formula & symmetry & system & method & remark & theoretical E$_{gap}$ [eV] & experiment \\
\hline
BeCu$_{2}$SnTe$_{4}$ & I-4 & - & r2SCAN50+SOC & - & 2.9 & - \\
Ca$_{8}$SnGeP$_{2}$ & I4/mmm & at 3 gigapascals & HSEsol & - & 0.0 & - \\
wurtz-stannite MgCu$_{2}$SiS$_{4}$ & - & (010) plane strained biaxially by -3.6% & DFT (PBEsol) & - & 1.9 & unstrained MgCu2SiS4 (Pmn21): band gap = 3.2 eV (powder, UV/Vis/NIR diffuse reflectance) \\
ordered In$_{0.25}$Ga$_{0.25}$Al$_{0.5}$P & Cm, No. 8 & -4.5% (001) biaxial strain, out-of-plane dimension fixed & r2SCAN+D3(BJ) & - & 1.4 & - \\
MgNi$_{3}$S$_{4}$ & P-43m & keeping the MnNi$_{3}$S$_{4}$ lattice & hybrid DFT (HSE06) & - & 0.0 & - \\
Cu6SnWSe4S4 & Imm2 & - & hybrid DFT (HSE06) & - & 1.4 & - \\
Sr$_{2}$GeSe$_{3}$ & P-3m1 & - & MS0 & - & 1.8 & - \\
PtS2 & P63mc & -0.8% biaxial strain in the (0001) plane & r2SCANh & - & 1.6 & unstrained PtS2 (P-3m1): band gap = 0.95 eV \\
Ta$_{2}$Nb$_{2}$S$_{7}$Se & P3m1 & - & hybrid DFT (HSE06) & - & 0.0 & - \\
NaSbSe$_{2}$ & R-3m & (11-20) plane strained biaxially by -0.75% & MS0 & - & 0.8 & unstrained NaSbSe2 (Fm-3m): band gap = 1.3 eV (298 K, approximate) \\
NaLiZnPbSe4 & Pc & - & DD-r2SCANH & - & 1.9 & - \\
ZrS$_{2}$ & P6$_{3}$mc & - & hybrid DFT (HSE06) & - & 1.8 & ZrS2 (P-3m1): band gap = 1.68 eV (n-type) \\
BAl3P3As & Pm & - & hybrid DFT (HSE06) & - & 1.4 & - \\
ThSi2-type YSi$_{2}$ & I4$_{1}$/amd & under biaxial strain of +1.5% in the (001) plane, other dimensions fixed & SCAN & - & 0.0 & unstrained YSi2 (phase not stated): band gap = 0 eV (metallic, no gap) \\
HfSc3Co2 & Fmm2 & - & hybrid DFT (HSE06) & - & 0.0 & - \\
TaNb$_{2}$Cr$_{2}$Mo & Cmmm & (010) plane strained biaxially by -2.4% & AM05 & - & 0.0 & - \\
LaCN2I & P21/m & - & HISS & - & 3.5 & - \\
Mg2Ge4Te2SSe3 & Cm & - & hybrid DFT (HSE06) & - & 0.6 & - \\
CaPtWO6 & P312 & on the lattice of SrPtWO6 & hybrid DFT (HSE06) & - & 3.5 & - \\
Cd2HgS3 & P63mc & - & DFT (PBEsol) & - & 0.4 & - \\
SrFe$_{2}$SiP & I4mm & keeping the CaFe$_{2}$SiP lattice & DFT (r2SCAN) & - & 0.0 & - \\
Cd$_{4}$HgZnTe$_{6}$ & P3m1 & - & B3LYP & - & 1.1 & - \\
ZrSc$_{2}$Fe$_{3}$Pt$_{6}$ & C2/m & - & HISS & - & 0.0 & - \\
HgGa$_{4}$As$_{4}$Se & R3m & - & GW (G₀W₀@r2SCAN) & doubtful: the k-mesh, or the interpolation on it, may be too coarse & 1.1 & - \\